First-principles data

According to DFT (PBEsol), MgZn2O3 [P63mc] has a lattice constant a of 3.256 Å, a lattice constant c of 15.50 Å, a density of 4.739 g/cm³ and a mean distance to the nearest neighbour of 1.973 Å.

At the LDA (VWN) level, Hf [P6/mmm] (remark: doubtful: it includes the strain energy of another functional's geometry) shows an energy relative to the hcp structure of 24.80 meV/atom.

According to r2SCAN meta-GGA, orthorhombic FeCoPtNi [#47] has a net moment of 1.50 μB per atom. Measurements on FeCoPtNi (alloy, Fm-3m) find a saturation moment per atom of 1.452 μB (50 K, isothermal magnetization).

According to DFT (PBEsol), Ta2W2Ge3Si5 [Pm] (+3.6% uniaxial strain along [001], other dimensions held) has a density of states within about 0.4 eV of the Fermi level of 0.276 states/eV per atom, an energy relative to the unstrained cell of 23.59 meV/atom and a uniaxial stress, positive in tension of 13.75 GPa.

At the DFT-LDA level, monoclinic Zn5S3Se2 [#8] (+2% [001] uniaxial strain) shows a hole mass (harmonic mean over directions) of 0.274 m_e.

At the DFT (PBE) level, orthorhombic Fe3Co2Ni [#65] (+0.75% biaxial strain parallel to (010)) shows a lattice constant a of 3.937 Å, a lattice constant b of 11.65 Å, a lattice constant c of 3.027 Å, a density of 8.229 g/cm³, a mean distance to the nearest neighbour of 2.457 Å and a shortest distance from Co to its first shell of neighbours of 2.443 Å.

According to GFN1-xTB (tight binding), zinc-blende AlAs (-1.5% biaxial strain parallel to (110)) has a volume of 21.3 Å³ per atom. Experimentally, unstrained AlAs (F-43m) has a volume of 22.67 Å³/atom (diffraction).

According to PBE+D3(BJ), monoclinic SnSSe [#12] has a hole mass (harmonic mean over directions) of 0.749 m_e.